Simulation summary

Experimentally, MoFeBa2O6 (Fm-3m) has an ordered moment of 4.1 μB (for Fe, give or take 0.1, at 10 K, by neutron diffraction, on a powder). HSE06 hybrid DFT predicts that MoFeBa2O6 (space group No. 71) has a maximum absolute local magnetic moment on Fe (atomic-sphere integration) of 3.53 μ_B. HSE06 hybrid DFT predicts that Nb$_2$O$_{12}$Sm$_5$ (space group C2/m, No. 12) (remark: 4f moments left out) has a maximum absolute local magnetic moment on Nb (atomic-sphere integration) of 0.20 μ_B. HSE06 hybrid DFT predicts that Cl$_8$KMnSn$_2$ (space group P$\bar{1}$, No. 2) has a maximum absolute local magnetic moment on Mn (atomic-sphere integration) of 3.74 μ_B. HSE06 hybrid DFT predicts that K2CeAlSi4O12 (space group C2/c) has a maximum absolute local magnetic moment on Ce (atomic-sphere integration) of 0.94 μ_B. HSE06 hybrid DFT gives C$_4$H$_8$CuO$_6$ (space group P$\bar{1}$, No. 2) a maximum absolute local magnetic moment on Cu (atomic-sphere integration) of 0.75 μ_B. HSE06 hybrid DFT gives K$_2$NaO$_8$ (space group P$\bar{1}$, No. 2) a maximum absolute local magnetic moment on O (atomic-sphere integration) of 0.48 μ_B. HSE06 hybrid DFT gives CsAlVO(PO$_4$)$_2$·H$_2$O (space group P2$_1$/c, No. 14) a maximum absolute local magnetic moment on V (atomic-sphere integration) of 0.72 μ_B and a maximum absolute local magnetic moment on O (atomic-sphere integration) of 0.11 μ_B. HSE06 hybrid DFT gives I$_6$Sc$_2$Tl (space group C2/m, No. 12) a maximum absolute local magnetic moment on Sc (atomic-sphere integration) of 0.34 μ_B. HSE06 hybrid DFT predicts that C$_4$H$_6$CuN$_8$ (space group P2$_1$/c, No. 14) has a maximum absolute local magnetic moment on Cu (atomic-sphere integration) of 0.73 μ_B. HSE06 hybrid DFT gives Cl$_2$CrFeO$_2$ (space group Pmm2, No. 25) a maximum absolute local magnetic moment on Fe (atomic-sphere integration) of 3.96 μ_B and a maximum absolute local magnetic moment on Cr (atomic-sphere integration) of 2.47 μ_B. HSE06 hybrid DFT gives Ca$_2$Cu$_2$GaLaO$_7$ (space group P1, No. 1) a maximum absolute local magnetic moment on Cu (atomic-sphere integration) of 0.68 μ_B. HSE06 hybrid DFT predicts that VO(SO4) (space group P-1) has a maximum absolute local magnetic moment on V (atomic-sphere integration) of 1.10 μ_B and a maximum absolute local magnetic moment on O (atomic-sphere integration) of 0.28 μ_B. HSE06 hybrid DFT predicts that Y4MgCr3O12 (space group P-1) has a maximum absolute local magnetic moment on Cr (atomic-sphere integration) of 2.42 μ_B. HSE06 hybrid DFT predicts that Ag$_2$CrF$_8$Ga (space group Cmmm, No. 65) has a maximum absolute local magnetic moment on Cr (atomic-sphere integration) of 2.40 μ_B. HSE06 hybrid DFT gives Ce$_3$InLi$_3$S$_8$ (space group R$\bar{3}$m, No. 166) a maximum absolute local magnetic moment on Ce (atomic-sphere integration) of 0.98 μ_B. HSE06 hybrid DFT predicts that Co$_3$Ni$_2$O$_8$ (space group P$\bar{1}$, No. 2) has a maximum absolute local magnetic moment on Ni (atomic-sphere integration) of 1.51 μ_B, a maximum absolute local magnetic moment on Co (atomic-sphere integration) of 0.61 μ_B and a maximum absolute local magnetic moment on O (atomic-sphere integration) of 0.40 μ_B. HSE06 hybrid DFT gives Al$_4$NiO$_8$Zn (space group R3m, No. 160) a maximum absolute local magnetic moment on Ni (atomic-sphere integration) of 1.69 μ_B. HSE06 hybrid DFT gives CrO$_6$TiY$_2$ (space group P2$_1$/c, No. 14) a maximum absolute local magnetic moment on Cr (atomic-sphere integration) of 2.42 μ_B and a maximum absolute local magnetic moment on Ti (atomic-sphere integration) of 0.65 μ_B. HSE06 hybrid DFT predicts that F$_6$Fr$_2$W (space group I4/mmm, No. 139) has a maximum absolute local magnetic moment on W (atomic-sphere integration) of 0.92 μ_B. HSE06 hybrid DFT gives CaF$_6$Nb (space group C2, No. 5) a maximum absolute local magnetic moment on Nb (atomic-sphere integration) of 0.50 μ_B. HSE06 hybrid DFT predicts that BaMoO$_3$ (space group Cm, No. 8) has a maximum absolute local magnetic moment on Mo (atomic-sphere integration) of 0.91 μ_B. HSE06 hybrid DFT gives Cu$_2$U$_3$O$_8$(CO$_3$)$_2$(OH)$_2$·4H$_2$O (space group P$\bar{1}$, No. 2) a maximum absolute local magnetic moment on Cu (atomic-sphere integration) of 0.78 μ_B. HSE06 hybrid DFT predicts that ZnMoF5 (space group C2/c) has a maximum absolute local magnetic moment on Mo (atomic-sphere integration) of 1.73 μ_B. HSE06 hybrid DFT gives C$_{30}$H$_{26}$CuN$_4$O$_4$ (space group P$\bar{1}$, No. 2) a maximum absolute local magnetic moment on Cu (atomic-sphere integration) of 0.73 μ_B.